Simulation summary

When Li2O in Fm-3m is calculated with PET-OMAD, Reuss's bound at 300 K, on a structure that the potential relaxed and DFT didn't, the bulk modulus is 72 GPa. In the lab, it shows a bulk modulus of 82 GPa (300 K, from elastic constants by inelastic neutron scattering). We ran r²SCAN, Reuss's bound at 300 K on zircon-type GdVO4 and found that its bulk modulus is 129 GPa. As measured, it has a bulk modulus of 114.6 GPa (powder, ultrasonic measurements). When fluorite-type AuGa2 is calculated with BLYP, the bulk modulus is 44 GPa. We ran HSE06 on akimotoite (MgSiO3) and found that its bulk modulus is 213 GPa. In the lab, it shows a bulk modulus of 219 GPa (single crystal, high-pressure single-crystal X-ray diffraction).